Compound  Space group  System  Theory  Remark  Result  measured
ordered PbS0.5Se0.5  R-3m, no. 166  (11-20) surface plane, film 8.6 angstroms in thickness  PBE  -  ionization potential (IP) 4.7 eV  -
Ag2O3  Fdd2  (010) surface, 12.9 Å film  r2SCANh+D4  doubtful: the step to a band edge, which was taken from another method's bands, may not hold here  CBM depth below vacuum 6.3 eV  -
AlRu2Ta  P4/mmm, no. 123  (110) surface plane, film 8.7 angstroms in thickness  PBEsol  -  avg. NN distance rNN 2.588 angstrom; slab thickness between the outermost nuclei 6.713 angstrom; shortest interatomic distance 2.538 angstrom  -
Cu2Co  I4/mmm, no. 139  (110) surface plane, film 3.5 angstroms in thickness  r2SCAN  -  D(E) averaged from about 0.2 eV below to about 0.2 eV above EF 0.580 states/eV per atom; spin polarization near EF -47.44 %; largest local magnetic moment (spin contribution) 1.982 Bohr magnetons  -
NaBiSSe  R3m  -  PBEsol  -  a-axis lattice constant 4.088 angstrom; unit-cell parameter c 20.63 angstrom  -
BaAg2SnSe4  I222  -  HSE06@PBE  -  calculated band gap Eg 0.9 eV  band gap 1.42 eV (298 K, diffuse reflectance)
germanium monophosphide (GeP)  -  isolated sheet  PET-OMAD-S (machine-learned potential)  -  enthalpy of formation 0.0 eV atom⁻¹  -
titanium monoaluminide (TiAl)  C2/m, no. 12  (001) surface plane, film 13.0 angstroms in thickness  PBEsol  -  surface energy σ 2.4 J/m^2  -
Ni7Si4  P-6m2, no. 187  zinc substituting for nickel (Zn_{Ni}) (next to 3 Si), 1 out of 21  PBEsol  -  D(E) averaged from about 0.4 eV below to about 0.4 eV above EF 0.468 states/eV per atom  -
CdBe3S3Se  R3m, no. 160  (11-20) surface plane, film 3.6 angstroms in thickness  PBEsol  -  CBM depth below vacuum 3.2 eV  -
zinc-blende ZnS  F-43m  Sb substituting for S, 1 in 16  PET-OMAD-S (machine-learned potential)  -  substitutional energy 3.1 eV  -
ordered Sn0.5Ge0.5  R-3m, no. 166  (11-20) surface plane, 4.3 Å thick hydrogen-passivated film  LDA  -  z_max − z_min of the non-H nuclei in the slab 2.246 angstrom; closest contact distance among atoms other than hydrogen 2.418 angstrom  -
ordered PbZr0.5Ti0.5O3  P4mm, no. 99  neutral oxygen vacancy defect (v_{O}) (next to 1 Zr), 30-atom host supercell  r2SCAN+rVV10  -  calculated largest spacing between adjacent energy levels near the Fermi level 1.273 eV; calculated gap between the highest occupied and lowest unoccupied levels 1.174 eV  -
FeTi2S4  C2/m  (001) surface, 15.0 Å film  MACE-MPA-0 (machine-learned potential)  -  surface energy σ 1.3 J/m^2  -
ordered Si2.25Ge0.75N4  P1, no. 1  -  LDA  -  enthalpy of formation -1.1 eV atom⁻¹  -
Li2PNO2  Cmc21  Si substituting for P, 1 in 6  r2SCAN0  -  calculated largest spacing between adjacent energy levels near the Fermi level 6.136 eV; calculated gap between the highest occupied and lowest unoccupied levels 1.586 eV; total spin moment ms of the cell 1 Bohr magnetons; largest local magnetic moment (spin contribution) 0.443 Bohr magnetons  -